orthorhombic AlKRbF5 (Pmmm), Tl_K defect, 1 in 4 | DFT-r2SCAN | ΔE_sub: 2.45 eV
HfNb4MoN6 (R3), W substituting for Hf, 1 in 4 | DFT-r2SCAN (remark: doubtful) | ΔE_sub: 3.61 eV
rhombohedral PtAg3Sr12 (R-3) | DFT-PBEsol | ΔEf: -0.19 eV atom⁻¹
TlSe-type GaInTe2 (I4/mcm) | SOGGA | calculated energy of the lowest unoccupied state relative to the highest occupied state: 0.000 eV
tetragonal CrMo4V4 (I4/mmm), (110) facet, 19.2 Å film | MACE-MPA-0 (machine-learned potential) | surface formation energy: 2.81 J m⁻²
orthorhombic SnCdGe2O7 (Imma), Ag_Cd defect, 1 in 4 | DFT-HSE06 (remark: doubtful: the cell's symmetry or starting geometry may have kept it from a lower structure) | calculated maximum gap around the Fermi energy: 1.847 eV | calculated energy of the lowest unoccupied state relative to the highest occupied state: 1.847 eV
orthorhombic titanium(IV) oxide (TiO2) (Pnma), (001) facet, 4.5 Å film | WC | IP: 6.28 eV [observed: TiO2 (P42/mnm): ionisation energy 7.57 eV (single crystal, (001) face, UPS work function plus XPS valence-band edge)]
Cu3Au-type SnNi3, Rh_Sn defect, 1 in 8 | DFT (LDA) (remark: doubtful: it includes the strain energy of another functional's geometry) | ΔE_sub: 1.76 eV
Ruddlesden-Popper dibarium stannate | DFT (LDA) | average electron effective mass: 0.38 m0
Y2BiO2 (I4/mmm), Pd substituting for Bi, 1 in 5 | DFT-r2SCAN | electronic DOS in a window of about ±0.4 eV centered on the Fermi energy: 0.124 states/eV per atom
tetragonal Zn2AuMg (I4/mmm) | PET-MAD-S 1.6 (machine-learned potential) | bulk modulus B0: 80 GPa
rhombohedral PtMn3Nb2 (R-3m) | DFT-r2SCAN | electronic DOS in a window of about ±0.4 eV centered on the Fermi energy: 0.953 states/eV per atom
rhombohedral TaLi7O6 (R3), Sn_Li defect (site 1 of 3), 1 in 14 | DD-r2SCANH (remark: doubtful) | calculated maximum gap around the Fermi energy: 2.647 eV
tetragonal Pt3V2 (I4/mmm), (110) facet, 5.7 Å film | DFT-r2SCAN | mean nearest-neighbor separation: 2.579 Å | slab thickness d between the centres of the outermost atoms: 3.899 Å | shortest interatomic distance d_min: 2.549 Å
hexagonal GaMg2 (P-62m), (10-10) facet, 6.7 Å film | DFT-PBEsol (remark: doubtful) | electronic DOS in a window of about ±0.2 eV centered on the Fermi energy: 0.357 states/eV per atom
tetragonal Mn2Rb3Br7 (I4/mmm), neutral V_Mn defect, 24-atom cell | DD-r2SCANH (remark: not the ground state) | calculated maximum gap around the Fermi energy: 2.467 eV | calculated energy of the lowest unoccupied state relative to the highest occupied state: 0.000 eV | total spin magnetic moment of the cell: 13 μB | maximum spin magnetic moment on a single atom: 4.472 μB